Crystal & Space group & Case & Theory & Remark & Result & lab value \\
\hline
rhombohedral V3BiSb & R-3m, #166 & - & PBE & - & largest local spin magnetic moment μ_spin 0.000 μB & - \\
Pt3NiSi4 & Pm & -2% biaxial strain in the (001) plane & PBE & - & mean density of states in a window of roughly ±0.2 eV centred on E_F 0.302 states/eV per atom; energy relative to the unstrained structure 10.34 meV per atom; mean in-plane stress (negative in compression) -5.695 GPa & - \\
rhombohedral ordered SnS0.5Se0.5 & R-3m, #166 & - & PBE & - & lowest zone-center optical phonon frequency (negative if imaginary) 19.97 cm^-1 & - \\
cubic AlCu & Pm-3m, #221 & initial symmetry P4/mmm & SevenNet-0 (machine-learned potential) & - & heat of formation -0.19 eV atom⁻¹ & AlCu (η2, C2/m): formation enthalpy -39.9 kJ/mol \\
GeHf3O8 & P312 & - & PBE0@PBE & - & calculated min. direct gap 6.963 eV & - \\
hcp Co & - & - & r2SCAN & - & mean density of states in a window of roughly ±0.2 eV centred on E_F 0.773 states/eV per atom; avg. Fermi velocity v_F 3.655 10⁵ m/s; spin polarization near E_F -68.77 %; largest local spin magnetic moment μ_spin 1.934 μB & ordered moment 1.71 μB (powder, for Co) \\
hcp Ti & - & pressurized to 4 GPa & r2SCAN & - & mean density of states in a window of roughly ±0.2 eV centred on E_F 0.869 states/eV per atom; avg. Fermi velocity v_F 3.246 10⁵ m/s & - \\
Ge2PBr & - & sheet, +2.4% uniaxial strain along a shortest lattice vector, other dimensions held & PET-OMat-S (machine-learned potential) & - & energy relative to the unstrained structure 2.969 meV per atom; in-plane uniaxial stress (+ tensile, − compressive) 1.746 N/m & - \\
cubic Li & Fm-3m, #225 & - & MEAM (force field) & - & G_VRH 5.62 GPa; Hill Young's modulus E_H 14.75 GPa; elastic stiffness constant C11 16.25 GPa; elastic stiffness constant C12 11.41 GPa; elastic stiffness constant C44 9.78 GPa; Voigt-Reuss-Hill Poisson ratio ν_VRH 0.311 & Li (Im-3m): Poisson's ratio 0.3734 (298 K, quasi-isotropic); Li (bcc, Im-3m): shear modulus 4.3 GPa; Li (β (bcc, A2), Im-3m): Young's modulus 11.4 GPa \\
tetragonal Ba2HgFeS4 & P4/mmm, #123 & - & PBE & - & density of states at the Fermi energy 0.313 states/eV per atom; spin polarization near E_F -75.60 %; largest local spin magnetic moment μ_spin 2.856 μB & - \\
monoclinic MgMnSeTe & Pm, #6 & - & HSE06 & - & largest local spin magnetic moment μ_spin 4.446 μB & - \\
rhombohedral ZnGeN2 & R3m, #160 & - & PBE & - & G_VRH 74.13 GPa; Hill Young's modulus E_H 189.9 GPa; elastic stiffness constant C11 259.8 GPa; elastic stiffness constant C12 106.8 GPa; elastic stiffness constant C13 69.62 GPa; elastic stiffness constant C33 289.9 GPa & - \\
CrMoN2 & Pmm2 & - & MACE-MPA-0 (machine-learned potential) & - & K_0 346 GPa & - \\
rhombohedral ordered AlAs0.2Sb0.8 & R3m, #160 & - & PET-OMAD-S (machine-learned potential) & - & lowest zone-center optical phonon frequency (negative if imaginary) 38.54 cm^-1 & - \\
monoclinic YGaAlN3 & P2_1, #4 & ε_[010] = +0.8%, uniaxial & HSE06@PBE & - & calculated min. direct gap 3.966 eV & - \\
GaAl2As3 & I-4m2 & +2% uniaxial strain along [001] & PBEsol+D3(BJ) & without LO-TO splitting & top zone-centre optical mode 395 cm^-1 & - \\
orthorhombic Li2MnFeF7 & Imm2, #44 & - & PBE+U & - & heat of formation -2.88 eV atom⁻¹ & - \\
orthorhombic ordered TaSi0.75Ge0.25 & Pmmm, #47 & - & AM05 & - & mean density of states in a window of roughly ±0.2 eV centred on E_F 0.415 states/eV per atom & - \\
orthorhombic Pb3CdSeTe3 & Pmmm, #47 & ε_[010] = -3.6%, uniaxial & r2SCAN & - & average volume per atom 30.8 Å3/atom & - \\
cubic CoSe & Fm-3m, #225 & pressurized to 3 GPa & PBE & - & mean density of states in a window of roughly ±0.2 eV centred on E_F 1.263 states/eV per atom; avg. Fermi velocity v_F 4.040 10⁵ m/s; G_VRH 36.72 GPa; Hill Young's modulus E_H 101.3 GPa; elastic stiffness constant C11 260.6 GPa; elastic stiffness constant C12 78.37 GPa & - \\
trigonal Ba2NF & P-3m1, #164 & +4.5% biaxial strain in (0001), no Poisson relaxation & GLLB-SC & - & conduction-band effective mass 0.38 m0 & - \\
tetragonal ordered Ga0.5Al0.5N & P4/mmm, #123 & - & r2SCAN & - & G_VRH 193.3 GPa; Hill Young's modulus E_H 465.2 GPa; elastic stiffness constant C11 580.4 GPa; elastic stiffness constant C12 18.19 GPa; elastic stiffness constant C13 186.2 GPa & - \\
rhombohedral Y3AlO6 & R3, #146 & uniaxially strained by -3.6% along [11-20], zero transverse strain & PET-MAD-S 1.6 (machine-learned potential) & - & energy relative to the unstrained structure 15.70 meV per atom; σ_uniaxial (tensile > 0) -11.13 GPa & - \\
WPtS4 & P-6m2 & at 1.5 GPa & rev-vdW-DF2 & - & a-axis lattice constant 3.244 Å; cell length c 11.88 Å; density 7.777 g cm⁻³; nearest-neighbor distance averaged over all atoms 2.427 Å; average of the 6 shortest interatomic distances from the Pt site 2.424 Å & - \\
orthorhombic RuCuAl12 & Amm2, #38 & - & PBEsol & without LO-TO splitting & top zone-centre optical mode 424 cm^-1 & - \\
Al4HfZrC5 & R3m & at 4.5 GPa & LDA & - & calculated bandgap energy 0.00 eV & - \\
4H-SnS2 & P6_3mc, #186 & - & PBE+D3(BJ) & - & average volume per atom 22.5 Å3/atom & - \\
trigonal Te & P3_121, #152 & biaxially strained by +1.5% in the (0001) plane & PET-OMat-S+D3(BJ) (machine-learned potential) & - & lowest zone-center optical phonon frequency (negative if imaginary) 81.58 cm^-1 & - \\
2H-PbI2 & P-3m1, #164 & - & LDA & - & calculated min. direct gap 2.000 eV & band gap 2.34 eV (298 K) \\
wurtzite SiGe & P63mc & +2% uniaxial strain along [1-100] & PET-MAD-S 1.6 (machine-learned potential) & - & lowest zone-center optical phonon frequency (negative if imaginary) 80.96 cm^-1 & - \\
BiSbS3 & - & 2D sheet & PET-OMat-S (machine-learned potential) & - & heat of formation -0.28 eV atom⁻¹ & - \\
tetragonal CdIn2Se4 & I-42m, #121 & - & PBE+D3(BJ) & - & heat of formation -0.55 eV atom⁻¹ & - \\